Simulation summary

GFN1-xTB (tight binding) gives diamond cubic Si (remark: without LO-TO splitting) a highest zone-center phonon of 440 cm⁻¹. Experimentally, Si (Fd-3m) has a highest zone-centre phonon of 521 cm⁻¹ (at room temperature, by Raman spectroscopy).
MACE-MPA-0 (machine-learned potential) gives PbGaGeH [P3m1, #156] (remark: doubtful: it relaxed to a cell whose proportions differ from the given one's by over 8%) a volume of 20 Å³ per atom.
PBEsol predicts that Cu2ZnSnS4 [I-42m] (+0.75% biaxial strain in the (110) plane) has a volume of 20 Å³ per atom. Experiment gives unstrained Cu2ZnSnS4 (I-4) a volume of 20.02 Å³/atom (293 K, diffraction).
PET-OMat-S (machine-learned potential) gives hcp Cr an energy relative to the bcc structure of 418.8 meV/atom.
PBEsol gives Co3PbN [Pm-3m, #221] a density of 11.50 g/cm³, a mean distance to the nearest neighbour of 2.089 Å, a lattice constant a of 3.859 Å and a mean distance from the Pb site to its 12 nearest neighbours of 2.729 Å.
LDA gives PbSi4CGe4 [Imm2, #44] (biaxial ε_∥ = +3%, (001) plane) a volume of 20 Å³ per atom.
PBE+D3(BJ) predicts that Pb2CGe [P3m1, #156] has a volume of 25 Å³ per atom.
PBE0 predicts that ordered Sn1.5Ge1.5N4 [R3, #146] has a theoretical band gap of 2.7 eV.